First-principles data

According to PBEsol, Na₄MgAu (#97) has a cell parameter a of 7.827 angstrom and a lattice parameter c of 5.396 angstrom.
At the PBE level, CaMn₅S₆(100) surface (#12) (film 11.1 angstroms in thickness) (remark: not the ground state) shows an average DOS within approximately ±0.2 eV of the Fermi level of 0.443 states/eV per atom, a spin polarization around the Fermi energy of 5.38 % and a maximum atom-resolved spin moment of 4.164 μ_B.
Experiment gives undoped BiSb3Te6 (alloy, R-3m) a band gap of 0.17 eV (FTIR absorption edge). According to LDA, neutral Vac_Sb (site 1 of 3) in BiSb₃Te₆ (#8) (periodic cell with 30 atoms) has a calculated largest gap near E_F of 0.349 eV and a calculated HOMO-LUMO energy gap ΔE_HL of 0.000 eV.
According to PBE+rVV10L, AlN(10-10) surface (film 10.8 angstroms in thickness) (remark: doubtful: it includes the strain energy of another functional's geometry) has a specific surface energy of 2.34 J m⁻².
At the PBE+D3(BJ) level, a 2D sheet of ordered As₂S₁.₅Se₁.₅ (#8) (thickness of 2 layers) shows a ⟨d_NN⟩ of 2.443 angstrom, a separation of the outermost nuclei along the surface normal of 12.23 angstrom and a mean interlayer spacing ⟨d⟩ of 6.548 angstrom.
At the PBE level, ZrVSi₂(100) surface (#31) (film 5.5 angstroms in thickness) shows a WF of 3.90 eV.
According to r²SCAN, bcc Li(110) surface (film 9.7 angstroms in thickness) has a specific surface energy of 0.50 J m⁻².
At the LDA level, Ti₂Nb₂MnFe₇ (#156) shows a net magnetic moment μ of 0.18 μ_B/atom.